PBE0@PBE predicts that barium strontium niobium oxide (Ba3SrNb2O9) (space group P-3m1) has a calculated bandgap energy of 5.61 eV. HSE06@PBE predicts that Ga2S2Te (space group I41md) has a calculated bandgap energy of 2.88 eV. PBE+D3(BJ) predicts that W4S7Te (space group P3m1) has a calculated bandgap energy of 0.35 eV. HSE06@PBE predicts that ordered Mg0.75Hg0.25S (space group P3m1) (using the Cd3HgS4 cell parameters) has a calculated bandgap energy of 2.02 eV. DFT-LDA predicts that aluminum gallium arsenide (Al2GaAs3) (space group I-4m2) (+3% isotropic strain within the (110) plane) has a calculated bandgap energy of 0.93 eV. SCAN gives SnSi2O6 (space group C222) a calculated bandgap energy of 3.95 eV. HSE06@PBE gives In2GaAlO6 (space group Cm) a calculated bandgap energy of 3.37 eV. PW91 predicts that titanium tungsten aluminum carbide (Ti2W2AlC3) (space group P3m1) (+1.5% isotropic strain within the (0001) plane) has a calculated bandgap energy of 0.00 eV. HSE06 hybrid DFT predicts that ordered Si0.5Ge0.5O2 (space group I-4m2) has a calculated bandgap energy of 5.02 eV. PBE0@PBE predicts that ordered Cd0.25Zn0.75S (space group P3m1) (+1.5% isotropic strain within the (0001) plane) has a calculated bandgap energy of 3.31 eV. Experimentally, Cd0.25Zn0.75S (alloy, P63mc) has a band gap of 3.2 eV (film, optical absorption). HSE03 gives a sheet of SnSe a calculated bandgap energy of 1.00 eV. mBJ gives ordered Sc0.5In0.5N (space group I4_1/amd) a calculated bandgap energy of 2.39 eV. r2SCAN+rVV10 predicts that a two-dimensional crystal of ordered ZrSnS0.5Se3.5 has a calculated bandgap energy of 0.00 eV. DFT (PBEsol) gives HfZr3O8 (space group P1) a calculated bandgap energy of 3.62 eV. HSE06@PBE predicts that Li2TaSbN4 (space group C2/m) has a calculated bandgap energy of 1.78 eV. vdW-DF-cx gives Ag2H2OS (space group Pm) a calculated bandgap energy of 0.00 eV.